Within MACE-MPA-0 (machine-learned potential), Pb3BeN2O (P4/mmm) is found to have a min. optical phonon freq. at Γ (imag. as negative) of -205.2 cm-1.
monoclinic W2MoS6 (Cm) (+2.4% biaxial strain in the (001) plane) was studied in GFN1-xTB (tight binding) (remark: doubtful: it relaxed to a cell whose proportions differ from the given one's by over 8%; without LO-TO splitting), where its maximum zone-center phonon frequency (no LO-TO splitting) equals 429 cm-1.
Within BEEF-vdW, monoclinic SnCdHgZnS4 (Pm) is found to have an electron band mass of 0.55 m_e.
TiNBr (R-3m) (-2% uniaxial strain along [11-20]) was studied in r2SCAN+D3(BJ), where its volume equals 16 Å³/atom. Experiment gives unstrained TiNBr (Pmmn) a volume of 18.26 Å³/atom (diffraction).
Within PBEsol, monoclinic Na2H2ClF3 (Pm) (remark: without LO-TO splitting) is found to have a maximum zone-center phonon frequency (no LO-TO splitting) of 2054 cm-1.
Within HSE06, rhombohedral Ga2GeS (R-3m) is found to have a min. optical phonon freq. at Γ (imag. as negative) of 54.67 cm-1.
Within MACE-MPA-0 (machine-learned potential), tetragonal CuZn2GaTe4 (I-42m) (remark: without LO-TO splitting) is found to have a maximum zone-center phonon frequency (no LO-TO splitting) of 185 cm-1.
Within r2SCAN+D3(BJ), triclinic AgAuBr2Cl2 (P-1) (-1.5% biaxial strain in the (001) plane) is found to have a distance from Au to its farthest first-shell neighbor of 2.458 angstrom and a strain perpendicular to the (001) plane of 1.678 %.